| formula | space group | system | theory | remark | result | lab value |
|---|---|---|---|---|---|---|
| RbInO2 | P3121 | - | HSE06 hybrid DFT | - | computed VBM–CBM gap 3.19 eV | - |
| T-yttrium tantalate | - | - | G₀W₀@r2SCAN | - | lowest direct E_g^QP (G0W0 from r2SCAN) 7.01 eV; E_g,dir − E_g (G0W0 on r2SCAN) 0.28 eV | YTaO4 (C2/c): band gap = 5.0 eV (transmittance) |
| GaSnBi | #107 | - | RPBE | on (105) | EDL capacitance calculated with the RPBE functional 17.1 μF/cm²; PZC (RPBE) -0.81 V | - |
| FeIrP6 | C2/m | interstitial He | r2SCAN meta-GGA | - | change in total cell magnetisation on addition of one helium atom 0.02 Bohr magnetons | - |
| CuGeO3 | P21/m | (100) surface | r2SCAN+U+rVV10 | - | surface energy γ 0.29 J m-2 | - |
| CaCu5V2O12 | #5 | (011) surface | r2SCAN meta-GGA | - | surface energy γ 0.85 J m-2 | - |
| Cu4Si | #198 | - | r2SCAN meta-GGA | - | formation energy from the elements -0.08 eV atom⁻¹ | - |
| Ca8As2S5 | P21/c | (11-1) surface | r2SCAN meta-GGA | may be polar | surface energy γ 0.67 J m-2 | - |
| NaLi3Mg4Sb4 | #215 | - | r2SCAN+rVV10 | - | shear modulus 28 GPa; tensile modulus 68 GPa | - |
| Ta3Ga2B4 | #71 | - | r2SCAN meta-GGA | - | ρ_calc 11.81 g/cc; formation energy with respect to competing phases 89 meV atom⁻¹; cohesive energy of the solid 6.59 eV atom⁻¹; DOS at E_F 0.23 per eV per atom | - |
| LiAlGe2N4 | #121 | - | r2SCAN meta-GGA | - | shear modulus 110 GPa; tensile modulus 273 GPa | - |
| RbNa2Al4Ti6N13 | #164 | - | r2SCAN meta-GGA | - | net spin moment 0.00 Bohr magnetons per atom | - |
| Ni3GaSi5 | #15 | H interstitial defect | r2SCAN meta-GGA | - | binding energy (BE) of one additional H atom -1.52 eV; V(host + one H atom) − V(host) 3.6 Å3; change in total cell magnetisation on addition of one hydrogen atom 0.00 Bohr magnetons | - |
| Mn11ScGe11BO36 | #1 | - | HSE06 hybrid DFT | the magnetic order is undecided | maximum local moment m_max 4.23 Bohr magnetons; magnetic polarization J 0.08 T; E(lowest non-FM order) − E(FM) -21 meV per magnetic atom | - |
| In4Sb3As | #215 | - | r2SCAN+rVV10 | - | formation energy from the elements -0.23 eV atom⁻¹ | - |
| Mg4In3Al5S16 | P-1 | - | r2SCAN+rVV10 | - | formation energy from the elements -1.29 eV atom⁻¹ | - |
| AlTiO3F | #84 | - | r2SCAN meta-GGA | - | ρ_calc 3.97 g/cc; formation energy with respect to competing phases 58 meV atom⁻¹; cohesive energy of the solid 6.33 eV atom⁻¹ | - |
| HgTe | Pmma | - | r2SCAN meta-GGA | - | ρ_calc 7.57 g/cc; formation energy with respect to competing phases 66 meV atom⁻¹; cohesive energy of the solid 1.50 eV atom⁻¹; DOS at E_F 0.01 per eV per atom | HgTe (F-43m): density = 8.17 g/cm³, cohesive energy = 1.6 eV per atom (298 K) |
| LaHf2N4 | #62 | neutral vacant N site, in the nitrogen-rich limit | r2SCAN meta-GGA | - | ΔE_f -2.73 eV | - |
| PdAlTe2 | #166 | - | r2SCAN+rVV10 | - | exfoliation energy 18.0 meV/Å² | - |
| Ba3Ge2Po6 | #167 | - | HSE06 hybrid DFT | - | computed smallest direct band-gap energy E_g,dir 1.57 eV; computed electronic band gap E_g with SOC included 1.11 eV; ρ_calc 6.36 g/cc | - |
| CaCu2SiS4 | #121 | - | r2SCAN meta-GGA | - | shear modulus 17 GPa; tensile modulus 47 GPa | - |
| W2Tc2O13 | #2 | (001) surface | band alignment in G0W0 (on r2SCAN's bands) | - | G0W0 ionization potential 9.67 eV; depth of the G0W0 conduction band minimum below the vacuum level at the most stable surface 7.02 eV | - |
| PdTe5 | #10 | - | r2SCAN+rVV10 | - | formation energy from the elements -0.14 eV atom⁻¹ | - |
| Sc3TaO7 | #20 | - | HSE06 hybrid DFT | - | computed smallest direct band-gap energy E_g,dir 5.22 eV; computed electronic band gap E_g with SOC included 5.07 eV | - |
| spinel Y2CdS4 | Fd-3m | (210) surface | r2SCAN meta-GGA | - | surface energy γ 0.81 J m-2 | - |
| rock-salt LiBr | Fm-3m | (110) surface | r2SCAN+rVV10 | - | surface energy γ 0.34 J m-2 | - |
| Te6S3O20 | #31 | - | r2SCAN+D4 | - | compression modulus 33 GPa | - |
| BiSc3(BO3)4 | #146 | - | HSE06 hybrid DFT | - | computed smallest direct band-gap energy E_g,dir 5.44 eV; computed electronic band gap E_g with SOC included 4.36 eV | - |
| Hf18Ge10O | #42 | non-spin-polarized | r2SCAN meta-GGA | - | average volume per atom 18.7 Å3/atom | - |
| SrLaAsTe | R3m | - | r2SCAN+rVV10 | - | formation energy from the elements -1.86 eV atom⁻¹ | - |
| ScInB | #166 | - | r2SCAN meta-GGA | - | net spin moment 0.00 Bohr magnetons per atom | - |